Task: estimate the r2SCAN meta-GGA result for GaInSb$_{2}$ in Cm (remark: without LO-TO splitting).
Answer: top optical phonon 209 cm⁻¹

Task: estimate the AM05 result for LaSr$_{4}$ in R$\bar{3}$m (remark: without LO-TO splitting).
Answer: top optical phonon 110 cm⁻¹

Q: What does DFT (PBEsol) give for ReCu4In in F-43m (on the lattice of MnCu4In) (remark: without LO-TO splitting)?
A: The top optical phonon is 348 cm⁻¹.

Q: What does r2SCAN meta-GGA give for Ba2In2O5 in Ima2 (-1% biaxial strain in the (001) plane) (remark: without LO-TO splitting)?
A: The top optical phonon is 652 cm⁻¹.

Task: estimate the MACE-MPA-0 (machine-learned potential) result for MoNi$_{4}$ in R$\bar{3}$m (remark: without LO-TO splitting).
Answer: top optical phonon 252 cm⁻¹

Q: What does DFT (PBEsol) give for Li$_{2}$SSnTe$_{3}$Zn in Cm (remark: without LO-TO splitting)?
A: The top optical phonon is 396 cm⁻¹.

Task: estimate the r2SCAN meta-GGA result for B$_{6}$Hf$_{2}$Zr in P6/mmm (remark: without LO-TO splitting).
Answer: top optical phonon 811 cm⁻¹

Task: estimate the r2SCAN meta-GGA result for AlB$_{4}$W in P6/mmm (remark: without LO-TO splitting).
Answer: top optical phonon 919 cm⁻¹

Q: What does rVV10 give for PSbZn in P3m1 (fixed HgSbP cell) (remark: without LO-TO splitting)?
A: The top optical phonon is 306 cm⁻¹.

Task: estimate the HSE06 hybrid DFT result for BaPdSiZn$_{2}$ in I4mm (remark: without LO-TO splitting).
Answer: top optical phonon 267 cm⁻¹

Q: What does DFT (PBEsol) give for C$_{3}$Ta$_{2}$Ti$_{2}$ in R3m (remark: without LO-TO splitting)?
A: The top optical phonon is 677 cm⁻¹.

Q: What does DFT (PBEsol) give for cesium hexafluoroaurate(V) in R$\bar{3}$ (-3% (10$\bar{1}$0) biaxial strain, out-of-plane dimension fixed) (remark: without LO-TO splitting)?
A: The top optical phonon is 617 cm⁻¹.
In experiments on unstrained CsAuF6 (R-3), the highest zone-centre phonon is 640 cm⁻¹ (powder, infrared absorption).